Computed values

In the lab, unstrained Mn2CoAl (F-43m) shows a saturation moment per atom of 0.4875 μB (polycrystal, 5 K, SQUID). We ran WC on Mn2CoAl (space group No. 216) (-1% [001] uniaxial strain) and found that its net spin moment is 1.86 μB/atom.

When HfGe3S2Se6 (space group No. 6) is calculated with r2SCAN+D3(BJ), the theoretical E_gap is 0.00 eV.

When unstrained Pd (Fm-3m) is measured, the plasma energy is 5.46 eV (Drude fit by eye to infrared optical constants). When Pd (ε_biax = -1.6% in the (110) plane) is calculated with PBEsol, the N(E) within ~0.2 eV of EF is 2.129 states/eV per atom, the Fermi-surface average of vF is 3.084 10⁵ m/s, the Drude plasma energy ħω_p averaged over directions is 7.643 eV, the direction-averaged ρλ is 4.025 10⁻¹⁶ Ω m², the elastic strain energy is 5.627 meV per atom and the average in-plane stress (tensile positive) is -4.097 GPa.

When La2GaAl2Ge (space group No. 38) is calculated with r2SCAN+SOC, the N(E) within ~0.4 eV of EF is 0.431 states/eV per atom.

When GeHfO3 (space group No. 11) is calculated with mBEEF (remark: doubtful), the mh* (harmonic average over directions) is 2.200 m_e.

When Fe3Ni4Ge (space group No. 123) (at 8 gigapascals) is calculated with HSE06 (remark: doubtful: the cell isn't fully relaxed), the theoretical E_gap is 0.00 eV.

We ran DD-r2SCANH on Ba2SnPbO6 (space group No. 12) and found that its theoretical E_gap is 1.95 eV.

When KAlSiO4 (space group No. 82) is calculated with vdW-DF-cx, the theoretical Eg (direct) is 4.795 eV.

We ran PBEsol on Ag3NbSe3Te (space group R3m) (remark: without LO-TO splitting) and found that its highest phonon wavenumber at q = 0 (without LO–TO splitting) is 283 cm^-1.

We ran HSE06 on BaRuAs (space group No. 129) (ε_biax = +2% in the (001) plane) and found that its N(E) within ~0.2 eV of EF is 0.522 states/eV per atom, its elastic strain energy is 10.05 meV per atom and its average in-plane stress (tensile positive) is 2.707 GPa.

When MgCu (space group P4/mmm) is calculated with PET-MAD-S 1.6 (machine-learned potential), the cell volume per atom is 15.2 A^3/atom.

When TaMoVCrC2 (space group No. 99) (-1% [110] uniaxial strain) is calculated with LDA+SOC, the N(E) within ~0.2 eV of EF is 0.554 states/eV per atom.

When P2S3 (space group No. 14) is calculated with r2SCAN+D3(BJ) (remark: doubtful: two programs disagree under rVV10), the cell volume per atom is 22.6 A^3/atom.

We ran r²SCAN on CuAgGa2S2Se2 (space group P1) (on the lattice of CuAgIn2S2Se2) and found that its avg. NN distance rNN is 2.440 Å and its average Ga-site bond length (4 nearest neighbors) is 2.449 Å.

We ran PBEsol+D3 on Zn4STe3 (space group I-42m) and found that its formation energy is -0.35 eV per atom.

We ran optPBE-vdW on MgZn2In2O6 (space group No. 160) and found that its theoretical Eg (direct) is 1.222 eV.